{"formula": "2H-SnS2", "sg": "P-3m1", "xc": "LDA", "remark": "doubtful: it includes the strain energy of another functional's geometry", "energy relative to the Fd-3m structure [meV/atom]": -5.85}
{"formula": "NbWTaS6", "case": "sheet", "xc": "PBE", "mean distance to the nearest neighbour [Å]": 2.450, "height between the outermost atoms [Å]": 3.155, "lattice constant a [Å]": 3.291, "lattice constant b [Å]": 17.12, "mean distance from the Ta site to its 6 nearest neighbours [Å]": 2.473}
{"formula": "YScAl2O6", "sg": "I-42m", "xc": "SevenNet-l3i5+D3(BJ) (machine-learned potential)", "energy of formation [eV/atom]": -3.28}
{"formula": "CsRbNaScF6", "sg": "F-43m", "xc": "PBE", "volume [Å³/atom]": 17.5}
{"formula": "ReFeAs", "sg": "P-62m", "xc": "PBEsol", "density of states within about 0.2 eV of the Fermi level [states/eV per atom]": 0.724, "spin polarisation near the Fermi level [%]": 22.57, "largest spin moment on one atom [μB]": 0.341}
{"formula": "tantalum hemicarbide", "sg": "R-3m", "xc": "PET-OMat-S (machine-learned potential)", "volume [Å³/atom]": 14.1, "measured": "Ta2C (P-3m1): volume 13.77 Å³/atom (293 K, diffraction)"}
{"formula": "RbK3Se2", "sg": "P6/mmm", "xc": "PBEsol", "density [g/cm³]": 2.520, "mean distance to the nearest neighbour [Å]": 3.418, "lattice constant a [Å]": 7.669, "lattice constant c [Å]": 4.666, "mean distance from the K site to its 2 nearest neighbours [Å]": 3.216}
{"formula": "Co3SiP2", "sg": "Cmc2_1", "xc": "PBE", "energy of formation [eV/atom]": -0.49}
{"formula": "RuIr", "sg": "P-3m1", "xc": "MACE-MPA-0 (machine-learned potential)", "volume [Å³/atom]": 14.1}
{"formula": "MnPt3", "sg": "P4/mmm", "xc": "PBE", "remark": "not the ground state", "density of states within about 0.4 eV of the Fermi level [states/eV per atom]": 0.897, "largest spin moment on one atom [μB]": 3.776, "measured": "MnPt3 (Cu3Au type, Pm-3m): ordered moment 3.64 μB (for Mn)"}
{"formula": "In5AlAs6", "sg": "P3m1", "xc": "PBE", "energy of formation [eV/atom]": -0.26}
{"formula": "FeNiBr4", "case": "sheet", "xc": "WC", "remark": "doubtful", "work function [eV]": 5.20}